First-principles data

formula & symmetry & case & theory & result & observed \\
\hline
CsSnI3 & P4/mbm & - & r2SCAN+rVV10 & electron effective mass m* 0.13 m₀ & - \\
Y2ZnP2S & R3m & temperature: 300 & Boltzmann equation in PET-MAD, on a structure that the potential relaxed and DFT didn't & off-diagonal share of the lattice thermal conductivity at room temperature in an MLIP-based BTE calculation 2 %; Γ_4ph/Γ_total of heat-carrying modes (300 K, BTE, ML potential) 5 %; cutoff MFP giving half of the total lattice thermal conductivity at room temperature by the BTE with a machine-learned force field 73.6 nm & - \\
hexagonal Sn2ReP2 & P-6m2 & wavelength: 633, thickness: 10 & PBEsol, for the best-conducting or the mean polarisation & lowest plasmon energy for the electric field along the most conductive direction or averaged over directions 18.19 eV & - \\
rhombohedral YPb2SbO6 & R3 & - & r2SCAN & total magnetic moment per atom 0.0 μ_B/atom & - \\
rhombohedral Zr3LiC2O2 & R-3m & wavelength: 633, thickness: 10 & r2SCAN, for the best-conducting or the mean polarisation & lowest plasmon energy for the electric field along the most conductive direction or averaged over directions 1.42 eV; ħω at interband Im ε = 1 (best-conducting or mean polarization) 1.49 eV & - \\
tetragonal SnThSe & P4/nmm & - & r2SCAN & mass density 8.92 g cm⁻³; formation energy ΔE_cp relative to the most competing phases -95 meV atom⁻¹; cohesive energy E_c 5.31 eV atom⁻¹; DOS at E_F 0.22 per eV per atom & - \\
Na2SnGeF6 & R3m & - & r2SCAN & mass density 3.31 g cm⁻³; formation energy ΔE_cp relative to the most competing phases 59 meV atom⁻¹; cohesive energy E_c 4.05 eV atom⁻¹ & - \\
PtCu2Bi & F-43m & wavelength: 633, thickness: 10 & PBEsol, for the best-conducting or the mean polarisation & lowest plasmon energy for the electric field along the most conductive direction or averaged over directions 12.01 eV & - \\
monoclinic BiThO6I & Pc & - & r2SCAN+D4 & mass density 8.04 g cm⁻³; formation energy ΔE_cp relative to the most competing phases 111 meV atom⁻¹ & - \\
cubic AlInPd2 & Fm-3m & - & r2SCAN & total magnetic moment per atom 0.0 μ_B/atom & - \\
trigonal W2InRbO8 & P-3m1 & - & HSE06 & V/N 19 A^3/atom & volume 18.70 Å³/atom (diffraction) \\
zavaritskite (bismuth oxide fluoride) & - & - & r2SCAN+rVV10 & mass density 9.45 g cm⁻³; formation energy ΔE_cp relative to the most competing phases -33 meV atom⁻¹; cohesive energy E_c 4.11 eV atom⁻¹ & density 9.21 g/cm³ (zavaritskite, calculated from X-ray cell) \\